Formula, Space group, Theory, Remark, Computed bandgap [eV], experiment
PrHg4Zn2, I4/mmm, r2SCAN, 4f levels left out, 0.0, -
Li3CdGaS4, No. 82, HSEsol, -, 3.3, -
Th7Au3, No. 186, r2SCAN, -, 0.0, -
BeB2C2, No. 44, HSE06, -, 1.6, -
Sr2CaBr6, No. 14, DD-r2SCANH with spin-orbit coupling, -, 7.1, -
YThFe4Ge4, P4/mmm, PBEsol, -, 0.0, -
UNi2Ge2, No. 139, r2SCAN, -, 0.0, "band gap = 0 eV (ThCr2Si2 type, a metal, no gap)"
CaYCuS3, No. 63, HSE06, -, 2.2, -
Al2SiO5, No. 2, HSE06, -, 6.8, "Al2SiO5 (Pnma): band gap = 9.1 eV (single crystal, XPS valence edge plus core-level electron energy loss onset)"
U4C3As2, No. 12, r2SCAN, -, 0.0, -
Hf2VO6, No. 136, PBE, -, 0.2, -
Na2AuBi, No. 67, r2SCAN+rVV10, -, 0.3, -
YNb4Fe6Be2, No. 191, r2SCAN, -, 0.0, -
UPdGa, No. 189, PBE, -, 0.0, -
TlBiO2, No. 11, DD-RSH-CAM with spin-orbit coupling, -, 2.2, -
K3As11, C2, HSE06, -, 2.1, -